DFT results

Au2 Pt1 Zn4 [R-3m] was studied in DFT-LDA (remark: doubtful: it includes the strain energy of another functional's geometry), where its ΔE_f equals -0.22 eV atom⁻¹.

Ga2 Pt2 Sc1 Sr1 [P-3m1] was studied in DFT (PBEsol), where its ΔE_f equals -0.96 eV atom⁻¹.

Within DFT (PBEsol), K2 Na1 P1 [Fm-3m] is found to have a ΔE_f of -0.11 eV atom⁻¹.

C5 Mo1 Si3 Ti1 [P3m1] was studied in MS2 (remark: doubtful: it includes the strain energy of another functional's geometry), where its ΔE_f equals 0.11 eV atom⁻¹.

Within LAK, ordered K0.4Li0.6I [C2/m] (remark: doubtful: it includes the strain energy of another functional's geometry) is found to have a ΔE_f of -1.62 eV atom⁻¹.

Within DFT (PBEsol), Cr1 Pt4 [I4/m] (remark: not the ground state) is found to have a ΔE_f of -0.13 eV atom⁻¹.

Within r2SCAN+SOC, Cd1 Cl6 Na2 Sn1 [R3] is found to have a ΔE_f of -1.57 eV atom⁻¹.

Within DFT (PBEsol), Al7 As1 In1 N5 P2 [Pm] is found to have a ΔE_f of -0.66 eV atom⁻¹.

Hf1 Pd1 Sn1 [Cmcm] was studied in DFT (PBEsol), where its ΔE_f equals -0.63 eV atom⁻¹.

C3 Hf1 Ti5 [P31m] was studied in SG4, where its ΔE_f equals -0.65 eV atom⁻¹.

Ag2 Cl6 Cs1 Rh1 [R-3] was studied in MACE-MPA-0 (machine-learned potential), where its ΔE_f equals -0.97 eV atom⁻¹.

Au5 Cr1 [Cmmm] was studied in MACE-MPA-0 (machine-learned potential), where its ΔE_f equals 0.04 eV atom⁻¹.

Within r2SCAN meta-GGA, C1 N2 Nb3 [Amm2] is found to have a ΔE_f of -1.01 eV atom⁻¹.

ordered Mg0.75Zn0.25Se [R-3m] was studied in HSE06 hybrid DFT, where its ΔE_f equals -1.18 eV atom⁻¹.

half-Heusler ZrIrAs [F-43m] was studied in DFT (PBEsol), where its ΔE_f equals -0.92 eV atom⁻¹.

Ag1 Co2 Mn1 N1 [P4/mmm] was studied in r2SCAN meta-GGA, where its ΔE_f equals -0.08 eV atom⁻¹.

Within DFT (PBEsol), Au2 Ga2 Sc1 Sr1 [P-3m1] is found to have a ΔE_f of -0.77 eV atom⁻¹.

Ba5 S2 Se4 Sr1 [C2/m] was studied in HSE06 hybrid DFT, where its ΔE_f equals -2.29 eV atom⁻¹.

Within r2SCAN meta-GGA, BaPt5 [P6/mmm] is found to have a ΔE_f of -0.57 eV atom⁻¹.

Within r2SCAN meta-GGA, C3 Hf1 N1 Ti3 [Amm2] is found to have a ΔE_f of -1.28 eV atom⁻¹.

Within LDA+SOC, As1 Cu1 In2 Te2 [I-4m2] is found to have a ΔE_f of -0.20 eV atom⁻¹.

SrPtGe3 [I4mm] was studied in DFT-LDA, where its ΔE_f equals -0.69 eV atom⁻¹.

Within PET-OMat-S (machine-learned potential), Mn2 Sc1 Si2 [I4/mmm] is found to have a ΔE_f of -0.62 eV atom⁻¹.

Within r2SCAN meta-GGA, Au2 Mg3 [R-3m] is found to have a ΔE_f of -0.28 eV atom⁻¹.

Within AM05, BaNbCuAs2 [I-4m2] is found to have a ΔE_f of -0.61 eV atom⁻¹.

Within DFT (PBEsol), Co1 Pd3 Si8 [Pm-3m] is found to have a ΔE_f of -0.37 eV atom⁻¹.

Within RPA@r2SCAN, Mg3BeN2O [P4/mmm] is found to have a ΔE_f of -1.51 eV atom⁻¹.

LaCuGe2Si [I4mm] was studied in HSE06 hybrid DFT (remark: doubtful: it includes the strain energy of another functional's geometry), where its ΔE_f equals -0.45 eV atom⁻¹.

Within rVV10, Nb2 Si2 Zr1 [P4/mbm] is found to have a ΔE_f of -0.66 eV atom⁻¹.

YLaNi4Ga2 [P-6m2] was studied in SevenNet-l3i5 (machine-learned potential), where its ΔE_f equals -0.54 eV atom⁻¹.

CsLaPbF6 [P3] was studied in SevenNet-0 (machine-learned potential), where its ΔE_f equals -3.21 eV atom⁻¹.

In the lab, Al1 Co2 Ti1 (Fm-3m) shows a formation enthalpy of -220 kJ/mol (powder, 298 K, high-temperature direct synthesis calorimetry). Within RPA@PBEsol, Al1 Co2 Ti1 [P4/mmm] (remark: doubtful: it includes the strain energy of another functional's geometry) is found to have a ΔE_f of -0.45 eV atom⁻¹.